First-principles data

diamond-cubic Ge, H interstitial defect adjacent to a S substitutional (H_i–S_Ge), at the measured lattice, charge +1, atom: Ge with 1 H at 1.53 Å and 3 Ge at 2.42 Å, 1.5 Å from the defect
functional: PBEsol ΔSCF on r2SCAN geometries
remark: such values missed their lab check; one k-point can split like atoms by about 0.3 eV
EB(Ge 2p) − EB(Ge 2p, perfect crystal): -0.04 eV

gas-phase EI fragmentation pathway AsHBr2 + e⁻ → AsHBr + Br⁺ + 2e⁻
functional: ωB97M-V//ωB97X-D3(BJ)
remark: not checked against measurements
thermochemical threshold Eth(0 K): 14.20 eV

an isolated pair of neutral H and Ba atoms, lowest electronic state found, classical scattering by the repulsive part of the potential, by centre-of-mass energy
functional: scalar-relativistic LDA
remark: not checked against measurements
transport cross section at 100 eV: 1.39 Å²
transport cross section at 300 eV: 0.625 Å²
transport cross section at 1000 eV: 0.224 Å²
transport cross section at 3000 eV: 0.0728 Å²

clean α-Al2O3(0001), surface Al atom (bonded to 3 O, and to N of the adsorbate; 0.3 Å above the adsorbate-free surface's top heavy atom) beside intact adsorbed aniline, coverage 0.73 per nm²
functional: PBEsol ΔSCF on r2SCAN+rVV10 geometries
remark: its calibration, in a metal, may not carry over
Al 2p3/2 core ionization energy (relative to the vacuum level of the surface with no adsorbate, calibrated using one experimental peak): 78.33 eV

bare GaAs(110), etch step HF(g) → F (on 1 Ga) + H (on 1 As) (HF splitting its H-F bond, starting over Ga and As), 1.35 nm² cell
functional: rev-vdW-DF2//r2SCAN+rVV10
remark: not checked against measurements
energy change on adsorption of the intact reactant (negative if bound): -0.48 eV
ΔE (separated reactants → product): -0.59 eV
energy of the same dissociation (from the separated reactants to its lowest product found, which may be bonded otherwise than in the equation): -0.79 eV

gas-phase reaction Al(dmap)(CH3)2 → Al(CH3N(CH3)CH2CH(CH2)O)(CH3) + CH4, dmap: 1-dimethylamino-2-propoxide
functional: transition-state theory on PBE0-D3(BJ) with Lindemann falloff
remark: the same calculation in ωB97M-V missed its lab check on main-group rates
log10(k/s⁻¹) at 300 °C and 100 Pa N2: -12.2

near-interfacial V_O defect with one F atom added, a-HfO2 on a-In2O3, 0.0 Å into the amorphous HfO2 from interface 1
functional: HSE06
remark: one site in one model; a lower structure may be missing; not checked against measurements
binding energy Eb referenced to an isolated F atom, positive for a bound state, for the Fermi level at the valence band maximum of amorphous In2O3: 2.96 eV
Eb(F) at EF = midgap of a-In2O3 (vs. free F atom, Eb > 0 means bound): 3.98 eV
energy released on binding a free F atom, with the Fermi level at the conduction-band minimum of amorphous In2O3: 5.00 eV

Ca2Cu6P5 in I4/mmm, no. 139
functional: r2SCAN
length of lattice vector a: 3.986 Å
unit cell dimension c: 24.484 Å
observed: a = 4.017, c = 24.663 Å (tetragonal, single and double Cu-P layers, 300 K, powder XRD)

one Ru atom on a free-standing 1H-MoSe2 sheet with a MoSe3 vacancy complex cut from the top side, three Se neighbours of the missing Mo being absent
functional: RPBE on r2SCAN+rVV10 geometries
remark: the same calculation in r2SCAN+rVV10 missed its lab check
binding energy at the most stable site, relative to the free atom (positive = bound): 6.19 eV
transition-state energy for penetration relative to the free atom: -5.10 eV
energy of the most strongly bound site measured from the adatom state on the pristine sheet: -4.28 eV
transition-state energy of through-layer migration, adatom on the pristine layer as reference: -3.20 eV

otherwise Cl-terminated Si(001)-(2×1), reaction CH3* + H* → CH4(g) (recombinative desorption) at the two atoms of one dimer (Si-CH3 and Si-H), 2.36 nm² cell
functional: HSE06-D3(BJ)//r2SCAN+rVV10 with a CCSD(T) cluster correction
remark: not checked against measurements; the reference surface relaxed to a lower form
energy of the separated products relative to the initial state: 2.14 eV
reaction energy (to the adsorbed products, before desorption): 1.94 eV
energy change on desorption of the product molecule (adsorbed → gas): 0.20 eV

wurtzite GaN(0001) thin-film capacitor with its top and bottom Ta(110) electrodes shorted together, 8 cation planes thick, bcc Ta strained to fit the film, single domain, at the interface that the polarization points away from
functional: r2SCAN+rVV10
remark: not checked against measurements; an interface reacted
d_int (last cation plane of the film to first plane of the electrode): 2.35 Å
buckling of the first electrode layer: 0.32 Å
electrode Bader charge (half nearest the interface): 14.82 e/nm²
average atoms-in-molecules (AIM) charge q(N) of the film's outermost nitrogen: -1.65 e
max. height of film N above the film's terminating cation layer: 2.75 Å

Pbcn Hf0.5Zr0.5O2 with Sn on 6.25% of the cation sublattice and 1.56% of the O sublattice vacant, uncompensated, stress-free, one quasi-random Hf15Zr15Sn2O63 cell
functional: r2SCAN+rVV10
cell volume normalized per cation site: 36.42 Å3